First-principles data

compound  space group  system  method  remark  result  observed
K2S  Fm-3m, No. 225  +3% uniaxial deformation along [111]  PET-OMAD-S (machine-learned potential)  -  E(ε) − E(0) 2.170 meV per atom; applied uniaxial stress (σ > 0 for tension) 0.695 GPa  -
BAl4N2As3  I-4m2, No. 119  -  HSE  -  calculated E_g 0.0 eV  -
Ba2Mg3Ge  R-3m  -  PET-MAD-S 1.6 (machine-learned potential)  without LO-TO splitting  top zone-centre optical mode 279 cm⁻¹  -
Sr2Pd2Ag  Immm, No. 71  +2.25% shear, axes [010] and [100]  optB88-vdW  -  average DOS within approximately ±0.2 eV of the Fermi level 0.333 states/eV per atom  -
LiNbO3-type MgTiO3  R3c  -1% uniaxial strain along [0001]  HSE  -  calculated direct band gap 5.249 eV  unstrained MgTiO3 (geikielite, R-3): band gap 3.7 eV
IrCo2Al3  P4/mmm, No. 123  -  r²SCAN  -  cell volume per atom 12 Å3/atom  -
SnAs2S2Te2  R3m, No. 160  -  r2SCAN+rVV10  -  calculated E_g 0.0 eV  -
CaCdBi2S4Br2  C2/m  -  r²SCAN  -  average bond length from Ca to its 6 closest atoms 2.856 Å; average bond length from Cd to its 6 closest atoms 2.743 Å  -
zinc-blende CdSe  -  -1.5% uniaxial deformation along [110]  bond-order (force field)  -  cell volume per atom 27 Å3/atom  unstrained CdSe (P63mc): volume 28.05 Å³/atom (diffraction)
ordered In0.8Ga0.2As0.4Sb0.6  R3m, No. 160  -  GGA-PBEsol  -  softest optical mode frequency at q = 0 (negative if unstable) 25.81 cm⁻¹  -
SrNbF7  P2_1/m, No. 11  -  r2SCAN+D3(BJ)-ATM  doubtful  m_e* 8.67 m_e  -
Tl2S  P-3m1, No. 164  with the lattice vectors of Tl2Se  GGA-PBEsol  without LO-TO splitting  top zone-centre optical mode 141 cm⁻¹  -
La4Sc  I4/m  -  optPBE-vdW  -  E_form 0.0 eV atom⁻¹  -
Ag3PSe4  P-43m, No. 215  -  HSE  -  polycrystalline longitudinal sound velocity 3.319 km/s; v_t (polycrystal) 1.440 km/s; Debye temperature (elastic) 164.2 K  -
Sr2AgAs  Fm-3m, No. 225  -  HLE16  -  calculated direct band gap 0.564 eV  -
Ga5B3P8  R3m, No. 160  -  GGA-PBEsol  -  bulk modulus 103 GPa  -